Si3Ge (Imm2), P substituting for Ge, 1 in 8; r2SCAN meta-GGA; length of lattice vector a: 3.854 Å; lattice constant b: 12.69 Å; cell parameter along the c axis: 6.716 Å; doped-site bond distance d_avg, averaged over the 4 nearest neighbours: 2.359 Å; ΔV/V (per-atom volumes): -0.830 %
BiSbTe3, Pb_Bi center in a sheet, on 1 of 4 sublattice sites; DFT (PBEsol); length of lattice vector a: 4.266 Å; lattice constant b: 7.410 Å; distance between the outermost atomic planes: 7.464 Å; doped-site bond distance d_avg, averaged over the 6 nearest neighbours: 3.159 Å; areal strain based on area per atom: -0.398 %
hafnium diselenide (#164), P_Se center, -3% biaxial strain in the (0001) plane, 1/18 doping; PBE+D3(BJ); length of lattice vector a: 3.604 Å; cell parameter along the c axis: 6.102 Å; doped-site bond distance d_avg, averaged over the 3 nearest neighbours: 2.521 Å; ΔV/V (per-atom volumes): -0.673 %
Sc4In3N7 (#12); DFT (PBE); length of lattice vector a: 10.30 Å; lattice constant b: 4.598 Å; cell parameter along the c axis: 7.271 Å
TlInF6 (#148); DFT (PBE) (remark: doubtful); length of lattice vector a: 5.590 Å
stannite CuZn2GaS4, Al_Ga center, on 1 of 4 sublattice sites; DFT (PBEsol); length of lattice vector a: 5.321 Å; cell parameter along the c axis: 10.59 Å; doped-site bond distance d_avg, averaged over the 4 nearest neighbours: 2.269 Å; ΔV/V (per-atom volumes): -0.079 %
tetragonal spinel lithium zinc niobate, Ta_Nb center, on 1 of 4 sublattice sites; DFT (PBEsol); length of lattice vector a: 6.066 Å; cell parameter along the c axis: 8.354 Å; doped-site bond distance d_avg, averaged over the 6 nearest neighbours: 2.002 Å; ΔV/V (per-atom volumes): 0.150 %
AuMg (#166); DFT (PBEsol); length of lattice vector a: 4.607 Å; cell parameter along the c axis: 5.640 Å; ρ_calc: 10.63 g cm⁻³; average nearest-neighbor distance: 2.820 Å; mean Mg–neighbor distance (8 nearest neighbors): 2.821 Å
IGZO (#160); DFT-LDA; length of lattice vector a: 3.278 Å; cell parameter along the c axis: 25.48 Å; ρ_calc: 6.596 g cm⁻³; average nearest-neighbor distance: 1.961 Å; minimum interatomic distance: 1.892 Å; vs expt.: InGaZnO4 (amorphous): density 5.9 g/cm³ (film, X-ray reflectivity)
HfTiS4 (#65); r2SCAN meta-GGA; length of lattice vector a: 8.385 Å; lattice constant b: 8.447 Å; cell parameter along the c axis: 3.572 Å; ρ_calc: 4.654 g cm⁻³; average nearest-neighbor distance: 2.440 Å; minimum interatomic distance: 2.400 Å
AgCu2Sn (#40); DFT (PBE); length of lattice vector a: 4.450 Å; lattice constant b: 10.16 Å; cell parameter along the c axis: 5.797 Å; ρ_calc: 8.961 g cm⁻³; average nearest-neighbor distance: 2.700 Å; minimum interatomic distance: 2.656 Å
WRuO4 (#65), N_O center (next to 2 Ru and 1 W), 12.5% N-doped, -2% (010) epitaxial strain ({110} in tetragonal indexing); DFT (PBE); length of lattice vector a: 6.681 Å; lattice constant b: 6.961 Å; cell parameter along the c axis: 2.774 Å; doped-site bond distance d_avg, averaged over the 3 nearest neighbours: 1.902 Å; ΔV/V (per-atom volumes): -0.033 %
titanium orthosilicate (#65); DFT (PBEsol); length of lattice vector a: 6.238 Å; lattice constant b: 6.295 Å; cell parameter along the c axis: 2.783 Å
MgZnO2 (#156), La_Mg center (site 2 of 2), on 1 of 8 sublattice sites; DFT (PBEsol); length of lattice vector a: 3.338 Å; cell parameter along the c axis: 10.36 Å; doped-site bond distance d_avg, averaged over the 4 nearest neighbours: 2.233 Å; ΔV/V (per-atom volumes): 5.352 %
Li2GaPTe (#123); DFT (PBE); length of lattice vector a: 3.622 Å; cell parameter along the c axis: 7.803 Å; ρ_calc: 3.928 g cm⁻³; average nearest-neighbor distance: 2.581 Å; minimum interatomic distance: 2.469 Å
BaSnO2 (#99), In_Ba center, 25% In doping; DFT (PBEsol); length of lattice vector a: 4.051 Å; cell parameter along the c axis: 4.529 Å; doped-site bond distance d_avg, averaged over the 4 nearest neighbours: 2.248 Å; ΔV/V (per-atom volumes): 2.759 %
SnSi9 (#160); r2SCAN meta-GGA; length of lattice vector a: 3.928 Å; cell parameter along the c axis: 48.20 Å
PbCdTe2 (#166); DFT (PBEsol); length of lattice vector a: 4.410 Å; cell parameter along the c axis: 21.45 Å
In4PAs3 (Pmm2), S substituting for As (site 2 of 2), under +3.6% of biaxial strain in the (001) plane, 8.33% S; DFT (PBE); length of lattice vector a: 4.492 Å; lattice constant b: 8.998 Å; cell parameter along the c axis: 5.896 Å; doped-site bond distance d_avg, averaged over the 4 nearest neighbours: 2.738 Å; ΔV/V (per-atom volumes): 0.284 %
Ga2TeSe (R3m); PBE+D3(BJ); length of lattice vector a: 3.939 Å; cell parameter along the c axis: 24.30 Å
zinc-blende scandium nitride, O_N center, on 1 of 16 sublattice sites; DFT (PBE); length of lattice vector a: 4.893 Å; doped-site bond distance d_avg, averaged over the 4 nearest neighbours: 2.144 Å; ΔV/V (per-atom volumes): -0.138 %
bcc iron (#229), Mn_Fe center, on 1 of 32 sublattice sites; DFT (PBE); length of lattice vector a: 2.830 Å; doped-site bond distance d_avg, averaged over the 8 nearest neighbours: 2.438 Å; ΔV/V (per-atom volumes): -0.031 %
ZnPS3 (#12); PBE+D3(BJ); length of lattice vector a: 5.924 Å; lattice constant b: 10.26 Å; cell parameter along the c axis: 6.647 Å; vs expt.: a = 5.98, b = 10.347, c = 6.806 Å (295 K, powder XRD, on the paper's own axes)
LiNbO3-type magnesium metasilicate; r2SCAN meta-GGA; length of lattice vector a: 4.825 Å; cell parameter along the c axis: 12.43 Å; ρ_calc: 3.991 g cm⁻³; average nearest-neighbor distance: 1.804 Å; minimum interatomic distance: 1.756 Å; vs expt.: MgSiO3 (enstatite, Pbca): density 3190 kg/m³
Ge2Si (I-4m2), Sn substituting for Ge (next to 4 Ge), 1 in 20; r2SCAN meta-GGA; length of lattice vector a: 3.969 Å; cell parameter along the c axis: 16.85 Å; doped-site bond distance d_avg, averaged over the 4 nearest neighbours: 2.584 Å; ΔV/V (per-atom volumes): 1.632 %
GeSn7 (#215); DFT (PBE); length of lattice vector a: 6.547 Å
inverse spinel Zn2SnO4 (Imma), W substituting for Sn, 1 in 4; DFT (PBE); length of lattice vector a: 6.111 Å; lattice constant b: 6.376 Å; cell parameter along the c axis: 8.797 Å; doped-site bond distance d_avg, averaged over the 6 nearest neighbours: 2.013 Å; ΔV/V (per-atom volumes): 0.855 %
Sn2PbSi (#25), In_Sn center (next to 2 Pb and 2 Sn), 6.25% In doping; DFT (PBE); length of lattice vector a: 4.482 Å; lattice constant b: 4.577 Å; cell parameter along the c axis: 6.576 Å; doped-site bond distance d_avg, averaged over the 4 nearest neighbours: 2.865 Å; ΔV/V (per-atom volumes): -0.247 %
α-PbO2-type germanium dioxide (#60), Ag_Ge center, 25% Ag doping; r2SCAN meta-GGA; length of lattice vector a: 4.402 Å; lattice constant b: 5.483 Å; cell parameter along the c axis: 4.886 Å; doped-site bond distance d_avg, averaged over the 6 nearest neighbours: 2.056 Å; ΔV/V (per-atom volumes): 7.088 %
LiCoMnO4 (Imma); DFT (PBE); length of lattice vector a: 5.740 Å; lattice constant b: 5.762 Å; cell parameter along the c axis: 8.018 Å
Si3Sn (#115), Ga_Si center (next to 4 Si), +1.6% biaxial strain in the (001) plane, 1/24 doping; DFT (PBE); length of lattice vector a: 4.128 Å; cell parameter along the c axis: 5.738 Å; doped-site bond distance d_avg, averaged over the 4 nearest neighbours: 2.479 Å; ΔV/V (per-atom volumes): 0.311 %
CsLi2Cl3 (Cmcm), Zn substituting for Li, 1 in 8; DFT (PBEsol); length of lattice vector a: 9.646 Å; lattice constant b: 11.69 Å; cell parameter along the c axis: 5.832 Å; doped-site bond distance d_avg, averaged over the 4 nearest neighbours: 2.563 Å; ΔV/V (per-atom volumes): 4.599 %